Ba₂ScAlSe₅ (space group #36) / r2SCAN+rVV10 / electron effective mass along [100] 0.33 m_e / electron effective mass along the c axis 0.67 m_e / electron effective mass along b 1.8 m_e
δ-CsPbI₃ / r2SCAN+rVV10 / ∂Eg/∂p -24.2 meV/GPa / calculated dE_g/d ln V 0.39 eV / calculated rate of change of the minimum vertical gap with the natural logarithm of volume 0.31 eV / bulk modulus (K) 15.9 GPa [observed: bulk modulus = 14 GPa (powder, synchrotron XRD in a diamond anvil cell)]
HfRhAu₂ (space group #129) / DFT-r2SCAN / plasma energy 5.04 eV / Fermi velocity vF (rms) 5.98 ×10⁵ m/s / product of resistivity and mean free path 12.2 ×10⁻¹⁶ Ω m² / min. plasma freq. 5.03 eV / maximum plasma energy ħω_p 5.05 eV / resistivity–mean free path product along the best axis 11.1 ×10⁻¹⁶ Ω m²
CaUSi₂O₇ (space group #5) / r2SCAN+U / m*_DOS (electrons) 7.7 m_e / effective density of states in the conduction band at 300 K 5.4e+20 cm⁻³ / separation between the lowest conduction band and the next one of the same spin 0.04 eV / separation between Ec↑ and Ec↓ 0.72 eV / effective hole mass 45 m_e / valence band DOS mass 15 m_e
Au₆ZnGe (space group #139) / DFT-r2SCAN / plasma energy 6.47 eV / Fermi velocity vF (rms) 9.90 ×10⁵ m/s / product of resistivity and mean free path 12.1 ×10⁻¹⁶ Ω m² / min. plasma freq. 5.70 eV / maximum plasma energy ħω_p 6.82 eV / resistivity–mean free path product along the best axis 11.2 ×10⁻¹⁶ Ω m²
Ni₂VTe₂Se (space group #11) / r2SCAN+rVV10 / closest Ni–Se contact distance 2.33 angstrom / closest Ni–Te contact distance 2.47 angstrom / closest V–Se contact distance 2.50 angstrom
ordered SnSb₀.₅As₀.₅ (space group #160) / r2SCAN+rVV10 / Sn 5s electron count per atom (filled states) 1.6 / occupied Sn 5s band center relative to the Fermi level -6.73 eV / Sn 5p electron count per atom (filled states) 2.2 / Sb 5s electron count per atom (filled states) 1.7 / occupied Sb 5s band center relative to the Fermi level -9.02 eV / Sb 5p electron count per atom (filled states) 3.3
PtSnS₃ (space group #62) / r2SCAN+rVV10 / solar absorptance of an opaque sample 58 % / visible light transmittance of a 10 nm film 29 % / spectral width of the indefinite-permittivity range 0.00 eV / interband ε2 averaged over 800–2500 nm 7.9